monoclinic Li3K2Br5 [C2/m, monoclinic] was studied in HSE, where its calculated E_g equals 5.67 eV.

A neutral missing Fe atom (site 1 of 3) in orthorhombic Ni4Pt3Fe4Mn [Pmmm, orthorhombic] (48-site supercell) was studied in r²SCAN, where its DOS within ~0.4 eV of E_F equals 0.572 states/eV per atom, its spin polarisation of the electronic states near the Fermi level equals -50.55 %, its total spin magnetic moment of the cell equals 79.43 Bohr magnetons and its largest atomic spin magnetic moment equals 3.982 Bohr magnetons.

Within HSE, a neutral missing P atom (6-fold site) in monoclinic Ni4Sc3P4 [C2/m, monoclinic] (33-atom supercell, referenced to the pure elements) (remark: doubtful: it includes the strain energy of another functional's geometry) is found to have an E_f of 3.66 eV.

Within BLYP, a neutral missing P atom (site 3 of 4) in monoclinic NbTaP2 [C2, monoclinic] (36-atom supercell, referenced to the pure elements) (remark: doubtful: it includes the strain energy of another functional's geometry) is found to have an E_f of 3.09 eV.

monoclinic Ag4Au3 [C2/m, monoclinic] was studied in r²SCAN, where its formation enthalpy equals -0.02 eV/atom.

Within DFT-LDA, Co2Sb2TeS [P21] (remark: doubtful: the average over energy may be far from the value at the Fermi level itself, and can even change the other way) is found to have a DOS within ~0.4 eV of E_F of 0.363 states/eV per atom.

Within HLE17, monoclinic Ga2In2TeSe2S [Pm, monoclinic] is found to have an effective mass of electrons of 0.21 m_0.

a (100)-oriented tetragonal SnNi6Se2 surface [I4mm, tetragonal] (thickness t = 5.5 Å) was studied in r2SCAN+rVV10 (remark: doubtful: it includes the strain energy of another functional's geometry), where its E_surf equals 1.54 J/m2.

Within DD-RSH-CAM, K2Cd2STeSe [Cm] is found to have a calculated E_g of 2.69 eV.

triclinic Al2AgCuS2Te2 [P1, triclinic] was studied in vdW-DF-cx, where its reciprocal of the direction-averaged inverse hole effective mass equals 0.384 m_0.

Within GGA-PBEsol, monoclinic TaSnO3 [C2, monoclinic] is found to have a cell volume per atom of 16.7 Å3/atom. When TaSnO3 (Pm-3m) is measured, the volume is 11.68 Å³/atom (diffraction).

Within r²SCAN, P substituting for C (next to 4 Si) in SnSi5C6 [C222] (1 in 12) is found to have an a of 4.543 Å, a b of 13.57 Å, a c of 4.545 Å, a ⟨d_NN⟩ (dopant site, 4-fold coordination) of 2.181 Å and a volumetric strain based on volume per atom of 4.818 %.

rhombohedral ZnCuPdLa [R3m, rhombohedral] was studied in r²SCAN, where its DOS within ~0.4 eV of E_F equals 0.573 states/eV per atom.

Within sX-LDA, a sheet of AuI [C2/m] (1 layer) is found to have an E_vac − E_CBM of 3.24 eV.

Within PET-OMAD-S (machine-learned potential), a Ga atom occupying an In lattice site in trigonal InCuLa [P31m, trigonal] (1 of 9 replaced) is found to have a substitutional energy of -0.02 eV.

A (110) film of LaAlGe (about 8 Å thick) was studied in vdW-DF-cx, where its calculated E_g equals 0.00 eV.